Simulation summary

ordered GaTe₀.₅Se₀.₅ in Cm, nanosheet, thickness of 4 layers; DFT (LDA) (remark: doubtful: the gap is so narrow that the bands may be crossed or inverted); calculated smallest direct gap 0.805 eV [experiment: GaTe0.5Se0.5 (alloy, monoclinic, C2/m): band gap 1.8 eV (nanostructure, photoluminescence)]